Computed values

* ordered CdS₀.₅Se₀.₅ (P3m1), (0001) biaxial strain, ε = -2.4%: MACE-MPA-0 (machine-learned potential) strain energy Es 7.960 meV per atom, ⟨σ∥⟩ (tension positive) -1.920 GPa
* Ag (Fm-3m), at 7.5 GPa: LDA near-Fermi-level density of states (DOS, window half-width ≈ 0.2 eV) 0.263 states/eV per atom, mean Fermi velocity ⟨vF⟩ 14.17 10⁵ m/s, orientationally averaged unscreened plasma frequency 9.221 eV, direction-averaged ρλ 8.316 10⁻¹⁶ Ω m²; vs experiment: Ag (Fm-3m) at ambient pressure: plasma energy 9 eV (approximate, Drude plasma energy)
* Li₄SiCO₆ (C2): MACE-MPA-0 (machine-learned potential) mean atomic volume 11 Å3/atom
* Sc4BN5 (R-3m): MACE-MPA-0 (machine-learned potential) softest optical mode frequency at q = 0 (negative if unstable) -514.8 cm⁻¹
* AlB₃N₄ (P4̄3m), +4.5% [111] uniaxial strain, lateral dimensions fixed: GFN1-xTB (tight binding) calculated smallest valence-to-conduction band gap at the same k-point 4.487 eV
* ReMoO6 (P4/mmm), +2.4% biaxial strain in the (001) plane: PBE calculated electronic band gap 0.0 eV
* HoNiSb (F4̄3m): PBE net magnetic moment μ 1.3 μB/atom
* Cd₂TiSnO₆ (R3), under biaxial strain of +2% in the (0001) plane, other dimensions fixed: PBEsol calculated smallest valence-to-conduction band gap at the same k-point 2.073 eV
* cubic antiperovskite Mn₃InC: WC (remark: doubtful) mean atomic volume 12 Å3/atom
* Cd₃SSeTe (P1), ordered Cm structure with 71% unlike-atom pairs: Stillinger-Weber (force field) mean atomic volume 29 Å3/atom
* cubic K₃Bi (Fm3̄m): rev-vdW-DF2 mean atomic volume 41 Å3/atom; vs experiment: K3Bi (P63/mmc): volume 45.17 Å³/atom (diffraction)
* LuSi₂NbO₈ (I4̄m2), (001) biaxial strain, ε = -1.5%: PBE calculated electronic band gap 2.6 eV
* ZrWAl₆ (C2/m), (001) biaxial strain, ε = +1%: PBEsol near-Fermi-level density of states (DOS, window half-width ≈ 0.2 eV) 0.332 states/eV per atom, strain energy Es 2.523 meV per atom, ⟨σ∥⟩ (tension positive) 2.394 GPa
* CoPt₇Si₈ (Pm): LAK near-Fermi-level density of states (DOS, window half-width ≈ 0.4 eV) 0.241 states/eV per atom
* ordered GeS₀.₅Se₁.₅ (C2): PBEsol mean atomic volume 26 Å3/atom
* cubic SrZrO₃ (Pm3̄m): MACE-MPA-0 (machine-learned potential) mean atomic volume 15 Å3/atom; vs experiment: SrZrO3 (Pnma): volume 13.79 Å³/atom (diffraction)
* CdZn₂S₃ (P3m1), (0001) biaxial strain, ε = -0.8%: Stillinger-Weber (force field) strain energy Es 1.256 meV per atom, ⟨σ∥⟩ (tension positive) -1.154 GPa
* Ti₅Nb₂N₇ (C2/m), (010) biaxial strain, ε = +0.75%: PET-OMat-S (machine-learned potential) mean atomic volume 10 Å3/atom
* rutile HfO₂: LAK reciprocal of the direction-averaged inverse hole effective mass 1.969 m₀
* TlGaSeTe (Cm): PET-OMat-S (machine-learned potential) (remark: without LO-TO splitting) highest phonon wavenumber at q = 0 (without LO–TO splitting) 257 cm⁻¹
* ordered Zr₀.₂₅Ti₀.₇₅O₂ (P3m1): HSEsol calculated smallest valence-to-conduction band gap at the same k-point 4.888 eV
* Zn₃Pt₃Si₂ (Pmmm), external pressure of 4 GPa: PBEsol unit-cell parameter a 3.886 Å, b-axis length 3.965 Å, c-axis lattice parameter 7.090 Å, density 12.73 g/cc, mean distance to the closest neighbouring atom 2.614 Å, minimum first-shell distance around Si 2.599 Å
* ordered Mg₀.₅Zn₀.₅O (P4/mmm), -1.6% strain applied along the [110] axis: PBE mean atomic volume 10 Å3/atom
* Sr₂TiHfO₆ (I4/m): PBE (remark: doubtful) CBM effective mass 0.79 m₀